Calculated properties

* HgCd₃Te₄ [P4̄3m, #215]: r2SCAN bulk modulus 40 GPa
* HfTa6Mo5 [Immm]: r2SCAN bulk modulus 217 GPa
* half-Heusler MgCuBi: PBEsol bulk modulus 65 GPa
* SnSe₃ [P2₁/m, #11]: r2SCAN+rVV10 bulk modulus 21 GPa
* Sm₂Fe₅Co₁₂C [C2/m, #12]: r2SCAN bulk modulus 148 GPa
* otavite (cadmium(II) carbonate): r2SCAN+rVV10 bulk modulus 111 GPa; vs measured: bulk modulus = 97 GPa (calcite structure, powder, 300 K, high-pressure energy-dispersive XRD)
* moncheite (platinum ditelluride): r2SCAN+rVV10 bulk modulus 57 GPa
* BaAg₂SiS₄ [I222, #23]: r2SCAN bulk modulus 45 GPa
* MgCdZn2S4 [I-4]: r2SCAN bulk modulus 69 GPa
* defect chalcopyrite HgAl₂Te₄: r2SCAN bulk modulus 31 GPa
* monoclinic zinc diphosphide: r2SCAN bulk modulus 76 GPa; vs measured: bulk modulus = 64.5 GPa (single crystal, ultrasonic velocities)
* K₂Sn₂O₃ [I2₁3, #199]: r2SCAN+rVV10 bulk modulus 30 GPa